{"formula": "Cs2PtAuH6", "sg": "Fm-3m", "xc": "PBE", "near-Fermi-level density of states (DOS, window half-width ≈ 0.2 eV) [states/eV per atom]": 0.174}
{"formula": "In2AlAsSb2", "sg": "P3m1", "xc": "PBE", "E_form [eV/atom]": -0.17}
{"formula": "BC8 Ge", "xc": "PBEsol", "V/N [Å3/atom]": 20.8, "lab value": "Ge (Fd-3m): volume = 22.64 Å³/atom (298 K, diffraction)"}
{"formula": "SnS2", "case": "sheet", "xc": "LDA", "average two-dimensional elastic modulus E2D [N/m]": 72.81}
{"formula": "LiScS2", "sg": "R-3m", "case": "(0001) biaxial strain, ε = -1%", "xc": "PBE+D3(BJ)-ATM", "remark": "without LO-TO splitting", "highest-frequency Γ mode without LO–TO splitting [cm-1]": 377}
{"formula": "L10 FeNi", "sg": "P4/mmm", "xc": "EAM (force field)", "V/N [Å3/atom]": 11.3, "lab value": "volume = 11.49 Å³/atom (diffraction)"}
{"formula": "InGaP2", "sg": "P-4m2", "xc": "r2SCAN", "theoretical band gap [eV]": 1.42, "lab value": "Ga0.5In0.5P (alloy, F-43m): band gap = 1.92 eV (298 K, totally disordered alloy, near 1:1 Ga:In)"}
{"formula": "Pb4GeSeTe4", "sg": "R3m", "case": "+1.6% biaxial strain in the (0001) plane, other dimensions held", "xc": "PBE", "hole effective mass (harmonic mean over directions) [m₀]": 0.095}
{"formula": "Cr4C3N", "sg": "Pm-3m", "case": "using the Nb4C3N cell parameters", "xc": "PET-OMat-S (machine-learned potential)", "bulk modulus B [GPa]": 120}
{"formula": "cubic BaZrO3", "sg": "Pm-3m", "case": "(111) biaxial strain, ε = +2%", "xc": "PBE", "remark": "without LO-TO splitting", "highest-frequency Γ mode without LO–TO splitting [cm-1]": 453, "lab value": "unstrained BaZrO3 (cubic perovskite, Pm-3m): highest zone-centre phonon = 516 cm⁻¹ (single crystal, infrared reflectivity with Kramers-Kronig analysis)"}
{"formula": "Nb2C", "sg": "Pnma", "case": "+1.6% uniaxial strain along [010]", "xc": "vdW-DF-cx", "near-Fermi-level density of states (DOS, window half-width ≈ 0.4 eV) [states/eV per atom]": 0.491, "E_strained − E_unstrained [meV/atom]": 4.057, "longitudinal stress in uniaxial tension (+) or compression (−) [GPa]": 5.283}
{"formula": "InGa3Al2P6", "sg": "Cm", "xc": "PET-MAD-S 1.6 (machine-learned potential)", "V/N [Å3/atom]": 21.2}
{"formula": "Mn6InZnN2", "sg": "P4/mmm", "case": "on the lattice of Mn6AgZnN2", "xc": "LDA", "theoretical band gap [eV]": 0.00}
{"formula": "Te2SiO6", "sg": "P2_1/c", "xc": "LDA", "hole effective mass (harmonic mean over directions) [m₀]": 1.566}
{"formula": "Cs3Mn2FeF9", "sg": "P63/mmc", "xc": "PBE+U", "E_form [eV/atom]": -2.93}
{"formula": "V6O7F5", "sg": "Amm2", "case": "Amm2 chemical order, 62% hetero-pairs", "xc": "WC", "net spin moment [μB/atom]": 0.61}
{"formula": "Zr4GeSb7", "sg": "Pm", "xc": "PET-MAD-S 1.6 (machine-learned potential)", "V/N [Å3/atom]": 23.6}
{"formula": "Ba2TiSnO6", "sg": "Pmm2", "case": "+2.4% biaxial (100) strain at constant perpendicular cell length", "xc": "PBE", "remark": "doubtful", "hole effective mass (harmonic mean over directions) [m₀]": 1.191, "E_strained − E_unstrained [meV/atom]": 12.83}
{"formula": "TiRuO3", "sg": "R3c", "xc": "PBE", "hole effective mass (harmonic mean over directions) [m₀]": 0.827}
{"formula": "NbSeTe", "case": "2D sheet, biaxial strain ε∥ = -1%", "xc": "PBE", "workfunction [eV]": 4.78}
{"formula": "B33 CuZr", "case": "uniaxial strain ε = +1% along [001]", "xc": "PBEsol", "a-axis length [Å]": 3.175, "b-axis lattice constant [Å]": 10.36, "unit cell dimension c [Å]": 4.126, "density ρ [g/cm3]": 7.573, "mean distance to the closest neighbouring atom [Å]": 2.632, "minimum first-shell distance around Zr [Å]": 2.735, "lab value": "unstrained CuZr (amorphous): density = 7.404 g/cm³"}
{"formula": "zinc-blende FeN", "xc": "r2SCAN", "V/N [Å3/atom]": 9.3, "lab value": "volume = 9.99 Å³/atom (diffraction)"}
{"formula": "As5P3O12", "sg": "P1", "xc": "HSE06@PBE", "theoretical band gap [eV]": 4.20}
{"formula": "HfSiN2O", "sg": "P21", "xc": "r2SCAN", "E_form [eV/atom]": -1.99}
{"formula": "WMoTe4", "sg": "P-6m2", "case": "(0001) biaxial strain, ε = -1.5%", "xc": "rev-vdW-DF2", "hole effective mass (harmonic mean over directions) [m₀]": 0.560, "E_strained − E_unstrained [meV/atom]": 5.752, "mean in-plane stress (negative in compression) [GPa]": -2.418}
{"formula": "Ti2VC2Si", "sg": "P6_3mc", "xc": "LAK", "theoretical band gap [eV]": 0.00}
{"formula": "HfVO4", "sg": "P-4m2", "xc": "PBE", "density ρ [g/cm3]": 7.800, "mean distance to the closest neighbouring atom [Å]": 1.981, "a-axis length [Å]": 3.476, "unit cell dimension c [Å]": 5.170, "avg. NN distance at the V site (4 neighbors) [Å]": 1.952}
{"formula": "half-Heusler TiCoSb", "sg": "F-43m", "case": "+2.4% uniaxial strain along [110]", "xc": "PBE0", "theoretical band gap [eV]": 2.06}
{"formula": "TaFeSb", "sg": "F-43m", "case": "using the VFeSb cell parameters", "xc": "PBEsol", "remark": "without LO-TO splitting", "highest-frequency Γ mode without LO–TO splitting [cm-1]": 326}
{"formula": "SbInSe2Te", "case": "2D sheet, biaxial strain ε∥ = +0.5%", "xc": "PBEsol", "remark": "doubtful", "electron affinity [eV]": 5.03}
{"formula": "MnFe2Ni9", "sg": "Cmmm", "case": "(001) biaxial strain, ε = +1.6%", "xc": "revTPSS", "net spin moment [μB/atom]": 1.26}
{"formula": "Bi2Sb2Se3STe2", "sg": "R3m", "xc": "HSE06", "theoretical band gap [eV]": 0.81}